At the r2SCAN+rVV10 level, the (210) surface of orthorhombic BeSiN2 (Pna21) (remark: may be polar) shows a surface formation energy of 3.0 J m-2.
According to r2SCAN+U, Ni$_2$O$_5$S (#12) has a mean atomic volume of 12 Å³/atom.
At the r2SCAN level, the zirconium manganese silicide ZrMnSi$_2$ (#71) shows a net magnetization of 0.0 μB per atom.
According to r2SCAN, MnNi$_4$Ga$_3$ intermetallic (#166) (remark: not an altermagnet) has a current spin polarization along the optimal direction of 0.00 %, a largest altermagnetic splitting between spin-up and spin-down bands of 0.00 eV and a mean altermagnetic spin-splitting energy ⟨ΔE⟩ of 0.000 eV.
At the r2SCAN+rVV10 level, TeBr$_2$(0 1 3) (#1) shows a surface formation energy of 0.1 J m-2.
At the r2SCAN level, the (112) surface of La3Ni2B2N3 (I4/mmm) (no spin) shows a work function of 2.3 eV.
At the r2SCAN level, the (0001) surface of hafnium silicide Hf$_5$Si$_3$ (#193) (differently terminated) shows a work function of 3.4 eV.
According to r2SCANh, the copper chromium oxide CuCr$_2$O$_4$ (#141) has a largest atomic magnetic moment of 2.40 μ_B, a net magnetization of 0.00 T and an energetic preference for ferromagnetism over the lowest-lying alternative ordering of -5 meV per magnetic atom. Experimentally, CuCr2O4 (I41/amd) has an ordered moment of 2.61 μB (for Cr, the total of its ferrimagnetic and antiferromagnetic components, at 2 K, by neutron diffraction, on a powder) and a saturation moment per atom of 0.071 μB (tetragonally distorted normal spinel).
At the r2SCAN level, Zr$_4$Ti$_3$ intermetallic (#174) shows a theoretical density of 5.78 g/cm^3, a formation energy with respect to competing phases of 45 meV atom⁻¹, an E$_{coh}$ of 5.21 eV atom⁻¹ and a density of states at the Fermi level of 0.85 per eV per atom.
At the r2SCAN level, spinel Al$_2$CdO$_4$ shows a net magnetization of 0.0 μB per atom.
At the r2SCAN level, the lead titanium oxide PbTi$_2$O$_6$ (#162) shows a bulk elastic modulus of 184 GPa.
According to HSE06 under pressure (with r2SCAN's cells and pressures), cubic perovskite TiCaO$_3$ has a change in the lowest direct HSE06 energy gap per unit volumetric strain of -1.98 eV.
At the r2SCAN level, Mn$_3$Pt$_7$ intermetallic (#12) shows a mean atomic volume of 15 Å³/atom.
At the r2SCAN level, the barium magnesium silicide BaMgSi (#129) shows a modulus of rigidity (G) of 26 GPa and an elastic modulus (E) of 62 GPa.
At the r2SCAN level, Ti$_2$GeC MAX phase shows a modulus of rigidity (G) of 114 GPa and an elastic modulus (E) of 279 GPa.
According to RPBE against the same mixture relaxed again, IrSb (P63/mmc) (compare: mixture) has a RPBE energy relative to the mixture of competing phases of 98 meV atom⁻¹.
At the r2SCAN level, Rb3ScF6 (Fm-3m) shows a mean atomic volume of 20 Å³/atom.
According to HSE06, AgSbTe (#12) has a computed band gap of 0.0 eV.
According to r2SCAN, Ni3(O2)4 (R-3) has an enthalpy of formation of -0.6 eV atom⁻¹.
According to r2SCAN, Th3PS2 (Immm) has a modulus of rigidity (G) of 46 GPa and an elastic modulus (E) of 122 GPa.
At the r2SCAN+rVV10 level, CaAl2Si2-type Cd$_2$BaAs$_2$ (#164) shows an enthalpy of formation of -0.8 eV atom⁻¹.
At the r2SCAN level, tulameenite (CuPt$_2$Fe) shows a mean atomic volume of 14 Å³/atom.
According to r2SCAN+rVV10, ZrAg$_2$TeO$_6$ (#148) has a mean atomic volume of 12 Å³/atom.
At the PBEsol level, Sc$_2$Co intermetallic (#140) shows a mean atomic volume of 18 Å³/atom. In the lab, it shows a volume of 19.04 Å³/atom (diffraction).
According to the RPA on the spins' coupling (on r2SCAN+U's orbitals), the barium dysprosium nickel oxide BaDy$_2$NiO$_5$ (#71) has an E$_{AFM}$ − E$_{FM}$ (RPA) of -57 meV per magnetic atom and a RPA superexchange coupling across one anion of -28.7 meV.
At the r2SCAN+rVV10 level, CaO$_2$H$_2$-II(1 0 0) shows a surface formation energy of 0.6 J m-2. Experiment gives CaO2H2 (P-3m1) a mean surface energy of 1.18 J/m² (296 K, total surface energy, heat of solution).
At the HSE06 level, NaIrS$_2$O$_8$ (#12) shows a computed band gap of 3.8 eV.
According to r2SCAN+rVV10, the (102) surface of ZnIn2SnP4 (I-42m) has an ionization potential (IP) of 5.4 eV.
At the G0W0 from r2SCAN, before the exciton level, alumotantite (TaAlO$_4$) shows a computed QP gap E$_g$ (G₀W₀, no e–h interaction) of 5.50 eV.
At the r2SCAN level, Ta2ZnGa2Al3 (P-4m2) shows a mean atomic volume of 15 Å³/atom.
At the r2SCAN level, the iron cobalt gallium germanide Fe$_4$Co$_8$Ga$_3$Ge (#166) shows an enthalpy of formation of -0.3 eV atom⁻¹.
According to the RPA on the volume (on r2SCAN's orbitals), monoclinic LiYO2 (P21/c) has a V$_{RPA}$ of 12.90 Å³/atom. In experiments on it, the volume is 12.87 Å³/atom (diffraction).